DFT results

Q: What does DFT-PBEsol give for TlNaSn2I6 (P4/mmm)?
A: The lowest optical phonon at the zone centre (negative if imaginary) is -79.07 cm⁻¹.

Q: What does DFT (LDA) give for 1T-TiSe2 (P-3m1) (+1.6% biaxial strain in the (0001) plane) (remark: without LO-TO splitting)?
A: The highest zone-center phonon frequency is 295 cm⁻¹.

Task: estimate the PET-MAD-S 1.6 (machine-learned potential) result for Pb₃C₂Ge (P3m1, trigonal).
Answer: elastic constant C44 25.25 GPa

Task: estimate the DFT (LDA) result for InGa₃Se₄ (P3m1, trigonal).
Answer: hole mass (harmonic mean over directions) 0.117 m_e

Task: estimate the PET-OMat-S (machine-learned potential) result for KCdSb (P6₃mc, hexagonal) (remark: without LO-TO splitting).
Answer: highest zone-center phonon frequency 146 cm⁻¹

Q: What does DFT (LDA) give for Ga2In3P5 (Imm2)?
A: The calculated band gap is 0.83 eV.

Q: What does PBE+D3(BJ) give for a sheet of BiInSeTe₂ (remark: doubtful)?
A: The electron affinity is 4.81 eV.

Q: What does DFT (LDA) give for Na₂Be₂AsSb (P-6m2, hexagonal)?
A: The calculated smallest direct gap is 1.500 eV.

Q: What does rSCAN give for Ti₂GaS₄ (Fd-3m, cubic) (at p = 9 GPa)?
A: The density of states within about 0.4 eV of the Fermi level is 0.605 states/eV per atom.

Task: estimate the DFT-PBEsol result for MgSnS₂ (P4/mmm, tetragonal).
Answer: volume 21.2 Å³ per atom

Q: What does DFT-PBEsol give for Nb2CrN3 (P-6m2)?
A: The density of states within about 0.4 eV of the Fermi level is 0.475 states/eV per atom, the spin polarisation near the Fermi level is 23.25 % and the largest spin moment on one atom is 1.224 μB.

Task: estimate the MACE-MPA-0 (machine-learned potential) result for ZrGeSi₂O₈ (Pm, monoclinic).
Answer: bulk modulus 231 GPa

Task: estimate the DFT-PBEsol result for Ga₅InP₂As₄ (R3, rhombohedral).
Answer: volume 22.6 Å³ per atom

Q: What does MACE-MPA-0+D3(BJ) (machine-learned potential) give for Sc2Ga2AlN5 (C2/m)?
A: The formation energy is -1.14 eV per atom.

Q: What does WC give for half-Heusler IrMnSb (+2.25% biaxial strain in (111), no Poisson relaxation)?
A: The density of states within about 0.2 eV of the Fermi level is 0.512 states/eV per atom, the mean Fermi velocity is 4.004 10⁵ m/s, the spin polarisation near the Fermi level is 45.80 % and the largest spin moment on one atom is 3.252 μB.

Q: What does DFT-PBEsol give for BaSrFeBiO6 (F-43m) (-0.5% uniaxial strain along [110]) (remark: not the ground state)?
A: The volume is 13.7 Å³ per atom.

Q: What does DFT-PBE give for AlBO3 (R-3c) (on the lattice of GaBO3) (remark: without LO-TO splitting)?
A: The highest zone-center phonon frequency is 1149 cm⁻¹.

Q: What does DFT-PBE give for ScAl3N4 (P3m1)?
A: The calculated smallest direct gap is 3.072 eV.

Q: What does DFT-PBEsol give for thortveitite-type In₂Ge₂O₇ (C2/m, monoclinic)?
A: The hole mass (harmonic mean over directions) is 1.215 m_e.

Q: What does DFT (LDA) give for AlGaO₃ (R3c, rhombohedral) (+3.6% (0001) biaxial strain)?
A: The energy relative to the unstrained cell is 35.99 meV/atom and the mean in-plane stress, positive in tension is 17.52 GPa.

Task: estimate the PBE+D3(BJ) result for GeSiO₄ (C2, monoclinic) (under uniaxial strain of -1.5% in the [001] direction) (remark: doubtful).
Answer: hole mass (harmonic mean over directions) 8.873 m_e

Task: estimate the MACE-MPA-0 (machine-learned potential) result for W₂VCrN₄ (Pmm2, orthorhombic) (under uniaxial strain of -1% in the [100] direction).
Answer: volume 9.3 Å³ per atom

Q: What does vdW-DF-cx give for ZrTa₂C₃ (C2/c, monoclinic)?
A: The density of states within about 0.4 eV of the Fermi level is 0.285 states/eV per atom and the energy relative to the Immm order is 0.017 meV/atom.

Q: What does DFT-PBE give for TbCoSn (Pnma)?
A: The lattice constant a is 7.359 Å, the lattice constant b is 4.607 Å and the lattice constant c is 7.257 Å.

Task: estimate the DFT-r2SCAN result for Sc₂LuAlO₆ (P-6m2, hexagonal) (at p = 6 GPa).
Answer: calculated smallest direct gap 4.184 eV

Q: What does SCAN give for L10 NiFe (P4/mmm) (remark: doubtful: it includes the strain energy of another functional's geometry)?
A: The formation energy is -0.15 eV per atom.

Q: What does r2SCAN+rVV10 give for MgCu₂ZnO₄ (Pmmm, orthorhombic)?
A: The density of states within about 0.2 eV of the Fermi level is 0.366 states/eV per atom.

Q: What does DFT-r2SCAN give for vaesite (NiS₂)?
A: The lattice constant a is 5.595 Å, the density is 4.657 g/cm³ and the mean distance to the nearest neighbour is 2.157 Å.
Experiment gives NiS2 (Pa-3) a = 5.687 Å and a density of 4.45 g/cm³ (vaesite, pyrite type, X-ray density from cell).

Task: estimate the optB88-vdW result for D022 TaAl₃ (I4/mmm, tetragonal).
Answer: density of states within about 0.2 eV of the Fermi level 0.156 states/eV per atom and mean Fermi velocity 3.408 10⁵ m/s

Task: estimate the MACE-MPA-0 (machine-learned potential) result for Fe₇Ru (Im-3m, cubic).
Answer: longitudinal speed of sound in a polycrystal 6.115 km/s, transverse speed of sound in a polycrystal 3.202 km/s and elastic Debye temperature 462.6 K

Q: What does DFT-PBEsol give for NiO (R-3m, rhombohedral) (+1% (0001) biaxial strain)?
A: The volume is 8.8 Å³ per atom.
In experiments on unstrained NiO (Fm-3m), the volume is 9.11 Å³/atom (diffraction).

Task: estimate the PBE+U result for CaNiCr₃O₈ (R-3m, rhombohedral).
Answer: largest spin moment on one atom 2.170 μB